Q: What does GGA-PBE give for a neutral vacancy on the Cd sublattice (V_Cd) in ordered Cd0.5Zn0.5Te (R3m) (28-atom host supercell, chemical potentials taken from the elemental phases)?
A: The formation energy is 2.32 eV.

Task: estimate the PBE+D3(BJ) result for PdTa2S4TeSe (Cm).
Answer: volume 20.3 Å³ per atom

Q: What does PET-OMat-S+D3(BJ) (machine-learned potential) give for BiSbTe3 (P2/m)?
A: The volume is 33.0 Å³ per atom.

Q: What does mBJ give for ordered K0.5Na0.5Ta0.5Nb0.5O3 (R3m)?
A: The mean electron effective mass is 0.69 electron masses.

Task: estimate the GGA-PBE result for a (110)-oriented FePtNi2 surface (Pmmm) (6.4 Å thick layer).
Answer: net magnetic moment 1.20 μB per atom

Q: What does SevenNet-l3i5 (machine-learned potential) give for manganese metastannate (R32) (remark: not the ground state)?
A: The elastic constant C44 is 48.80 GPa and the highest zone-centre vibration of the computed cell is 587.5 cm⁻¹.

Task: estimate the GGA-PBE result for a (111)-oriented fluorite cadmium fluoride surface (Fm-3m) (19.0 Å thick layer).
Answer: surface energy 0.32 J/m²

Q: What does HSE06@PBE give for an ultrathin sheet of ordered GeS0.5Se0.5 (Pmc21) (thickness of 3 layers)?
A: The calculated smallest direct gap is 1.710 eV.
Measurements on bulk GeS0.5Se0.5 (alloy, Pnma) find a smallest direct gap of 1.38 eV (polarised absorption and photoreflectance).

Task: estimate the PET-OMAD-S (machine-learned potential) result for YScInN3 (Imm2).
Answer: volume 12.7 Å³ per atom

Task: estimate the DFT-LDA result for Li3Ga2AlO6 (C2/m).
Answer: mean electron effective mass 0.49 electron masses

Q: What does GGA-PBEsol give for a (001)-oriented B1 barium selenide surface (6.6 Å thick layer)?
A: The calculated smallest direct gap is 1.983 eV.
When bulk BaSe (NaCl structure, Fm-3m) is measured, the smallest direct gap is 3.66 eV (2 K, at X).

Q: What does GGA-PBEsol give for a (11-20)-oriented alpha-germanium telluride surface (4.2 Å thick layer)?
A: The mean distance to the nearest neighbour is 2.759 Å, the distance between the film's outermost nuclei is 2.222 Å and the shortest distance between two atoms is 2.759 Å.

Task: estimate the GGA-PBEsol result for a neutral vacancy on the Co sublattice (V_Co) in CoCuSn2 (P-3m1) (cell size N_atoms = 36).
Answer: mean outward shift of the defect site's first shell of neighbours -0.011 Å and largest shift of a host atom 0.047 Å

Q: What does GGA-PBE give for ScGaAlN3 (P3m1)?
A: The bulk modulus is 161 GPa.

Task: estimate the GGA-PBEsol result for the (100) surface of VReSi4 (C2/m) (11.6 Å film).
Answer: density of states within about 0.2 eV of the Fermi level 0.566 states/eV per atom

Task: estimate the GGA-PBEsol result for TaW6 (Fmmm).
Answer: bulk modulus 306 GPa

Task: estimate the GGA-PBEsol result for a slab model of the (111) surface of chromium (~7 Å thick).
Answer: work function 4.28 eV

Task: estimate the GGA-PBEsol result for the (11-20) surface of Ga3P2Sb (P3m1) (8.0 Å film).
Answer: surface energy 0.60 J/m²

Task: estimate the GGA-PBE result for a neutral S vacancy (6-fold site) in Nb3S4 (P63/m) (28-atom cell) (remark: doubtful).
Answer: density of states within about 0.4 eV of the Fermi level 0.417 states/eV per atom

Q: What does GGA-PBE give for a neutral Zn-on-Cd antisite in MgCdZn2S4 (P3m1) (32-atom cell)?
A: The mean outward shift of the defect site's first shell of neighbours is -0.151 Å and the largest shift of a host atom is 0.169 Å.

Q: What does RPBE give for a neutral vacancy on the Zr sublattice (V_Zr) (site 2 of 2) in ordered Hf0.25Zr0.75O2 (Amm2) (24-atom host supercell, chemical potentials taken from the elemental phases) (remark: doubtful: it includes the strain energy of another functional's geometry)?
A: The formation energy is 16.05 eV.

Task: estimate the rev-vdW-DF2 result for neutral antisite S on the Se sublattice (S_Se) in ordered MoS0.5Se0.5Te (P3m1) (cell size N_atoms = 24).
Answer: mean outward shift of the defect site's first shell of neighbours -0.028 Å and largest shift of a host atom 0.030 Å

Q: What does GGA-PBEsol give for a Cr dopant on a Nb site (Cr_Nb) in ordered Ta0.5Nb0.5C (P4/mmm) (1 out of 8)?
A: The lattice constant a is 3.132 Å, the lattice constant c is 4.430 Å, the mean distance from the doped site to its 6 nearest neighbours is 2.164 Å and the change in volume per atom is -1.111 %.

Q: What does r²SCAN give for a (010)-oriented InGa4AlN6 surface (Cm) (4.9 Å thick layer)?
A: The surface energy is 1.94 J/m².